Computed values

fluorite-type nickel disilicide by DFT-PBE → lattice constant a 5.451 Å, density 4.712 g/cm³, mean distance to the nearest neighbour 2.360 Å, shortest distance from Ni to its first shell of neighbours 2.360 Å, longest distance from Ni to its first shell of neighbours 2.360 Å; vs experimental value: a = 5.406 Å (cubic Fm-3m, diffraction), density = 4.84 g/cm³ (C1 (CaF2 type))
Al2NP [R3m], -2.25% uniaxial deformation along [0001] by PBE0 → theoretical smallest direct gap 1.158 eV
Al5GaN6 [P31m] by GW (G0W0 from PBE) → theoretical band gap 5.33 eV
Zr2Ag [Cmcm] by DFT-PBE → formation energy 0.01 eV/atom
Sn2SrCaO6 [P4/mmm], at 8 gigapascals by DFT-PBEsol → change in volume -4.418 %
Y2In3AlN6 [Cm] by DFT-HSE06 → theoretical smallest direct gap 1.583 eV
Ni4Co4Si3Ge [Pm], -2% uniaxial deformation along [010] by DFT-PBE → volume 11.0 Å³/atom
cubic perovskite strontium titanium trioxide by LDA (VWN) → energy relative to the R3m structure 0.00 meV/atom
Co3Nb3Ge2Si [P-6] by RPBE (remark: doubtful: it includes the strain energy of another functional's geometry) → formation energy -0.41 eV/atom
CoFe4Mn3 [C2/m] by DFT-PBEsol → net magnetic moment 1.68 μB/atom
gamma-molybdenum monocarbide by DFT-PBEsol → density of states within about 0.2 eV of the Fermi level 0.207 states/eV per atom, mean Fermi velocity 5.790 10⁵ m/s
zinc blende gallium(III) antimonide by DFT-PBEsol → volume 28.5 Å³/atom
CuInAl4S8 [R3m], -0.5% biaxial strain in the (11-20) plane by DFT-PBE → energy relative to the unstrained cell 0.527 meV/atom, mean in-plane stress, positive in tension -0.821 GPa
CrFe2Al [Fm-3m] by WC → density of states within about 0.2 eV of the Fermi level 1.157 states/eV per atom, mean Fermi velocity 1.171 10⁵ m/s, spin polarisation near the Fermi level 81.33 %, largest spin moment on one atom 0.849 μB
sodium tetrathioarsenate [P-421c], ε_biax = -1.2% in the (100) plane by PBE+D3(BJ) → volume 20.5 Å³/atom
Hf2SrBaO6 [P4/mmm], ε_biax = -1.5% in the (001) plane, all other strains zero by DFT-PBEsol → mean in-plane stress, positive in tension -7.174 GPa
Mn3NiLi2O8 [R-3m] by DFT-r2SCAN (remark: not the ground state) → largest spin moment on one atom 2.574 μB; vs experimental value: LiNi0.5Mn1.5O4 (P4332): ordered moment = 2.8 μB (for Mn, at 5 K, by neutron diffraction, on a powder)
SiGe [Ama2], shear strain of +4.5% between the [001] and [010] directions by DFT (LDA) → energy relative to the unstrained cell 9.648 meV/atom, shear stress 3.322 GPa
SnAgLiSb2 [P-4m2] by PET-OMat-S (machine-learned potential) → elastic constant C44 17.18 GPa
iodine(III) fluoride [Cmc21] by revTPSS → hole mass (harmonic mean over directions) 1.448 m_e
NbTi2O6 [C222] by DFT-r2SCAN (remark: doubtful: it includes the strain energy of another functional's geometry) → formation energy -2.90 eV/atom
GeInSb3Te7 [P3m1] by DFT (LDA) → volume 29.9 Å³/atom
chalcopyrite zinc germanium diarsenide [I-42d], ε_biax = -1.5% in the (110) plane by PBE+D3(BJ) → mean electron effective mass 0.03 m_e
lanthanum oxyselenide [P-3m1], ε_biax = +1% in the (10-10) plane by DFT-r2SCAN → hole mass (harmonic mean over directions) 0.970 m_e, energy relative to the unstrained cell 2.055 meV/atom, mean in-plane stress, positive in tension 1.669 GPa